DFT results

FeSi-type RuSi [P213] by HSE06 => aa component of the lattice thermal conductivity tensor at room temperature (phonon Boltzmann equation, DFT-HSE06) 19.62 W/m-K, bb component of the lattice thermal conductivity tensor at room temperature (BTE with HSE06 force constants) 19.62 W/m-K, c-axis κ$_l$ at room temperature obtained by solving the BTE at the HSE06 level 19.62 W/m-K, phonon mean-free-path at a normalised accumulated thermal conductivity of 0.5 at room temperature (Peierls–Boltzmann equation, HSE06) 73.1 nm, average lattice thermal conductivity without isotope scattering at room temperature from the Boltzmann transport equation using HSE06 20.70 W/m-K, fraction of the scattering of heat-carrying phonons arising from four-phonon (4ph) processes in an HSE06 Boltzmann transport calculation at room temperature 2.5 %
antifluorite Mg$_2$Si by HSE06 => aa component of the lattice thermal conductivity tensor at room temperature (phonon Boltzmann equation, DFT-HSE06) 11.65 W/m-K, bb component of the lattice thermal conductivity tensor at room temperature (BTE with HSE06 force constants) 11.65 W/m-K, c-axis κ$_l$ at room temperature obtained by solving the BTE at the HSE06 level 11.65 W/m-K, phonon mean-free-path at a normalised accumulated thermal conductivity of 0.5 at room temperature (Peierls–Boltzmann equation, HSE06) 26.5 nm, average lattice thermal conductivity without isotope scattering at room temperature from the Boltzmann transport equation using HSE06 12.50 W/m-K, fraction of the scattering of heat-carrying phonons arising from four-phonon (4ph) processes in an HSE06 Boltzmann transport calculation at room temperature 8.0 % [measured: thermal conductivity 7.9 W/(m K) (300 K), thermal conductivity 7.9 W/(m K) (298 K, lattice part)]
La$_3$NS$_3$ [Pnma, #62] by HSE06 => aa component of the lattice thermal conductivity tensor at room temperature (phonon Boltzmann equation, DFT-HSE06) 1.34 W/m-K, bb component of the lattice thermal conductivity tensor at room temperature (BTE with HSE06 force constants) 3.46 W/m-K, c-axis κ$_l$ at room temperature obtained by solving the BTE at the HSE06 level 1.33 W/m-K, phonon mean-free-path at a normalised accumulated thermal conductivity of 0.5 at room temperature (Peierls–Boltzmann equation, HSE06) 13.6 nm, average lattice thermal conductivity without isotope scattering at room temperature from the Boltzmann transport equation using HSE06 2.05 W/m-K, fraction of the scattering of heat-carrying phonons arising from four-phonon (4ph) processes in an HSE06 Boltzmann transport calculation at room temperature 5.0 %
Al$_4$GeO$_8$ [C2/m, #12] by HSE06 => aa component of the lattice thermal conductivity tensor at room temperature (phonon Boltzmann equation, DFT-HSE06) 16.05 W/m-K, bb component of the lattice thermal conductivity tensor at room temperature (BTE with HSE06 force constants) 40.69 W/m-K, c-axis κ$_l$ at room temperature obtained by solving the BTE at the HSE06 level 19.74 W/m-K, phonon mean-free-path at a normalised accumulated thermal conductivity of 0.5 at room temperature (Peierls–Boltzmann equation, HSE06) 49.9 nm, average lattice thermal conductivity without isotope scattering at room temperature from the Boltzmann transport equation using HSE06 26.84 W/m-K, fraction of the scattering of heat-carrying phonons arising from four-phonon (4ph) processes in an HSE06 Boltzmann transport calculation at room temperature 2.8 %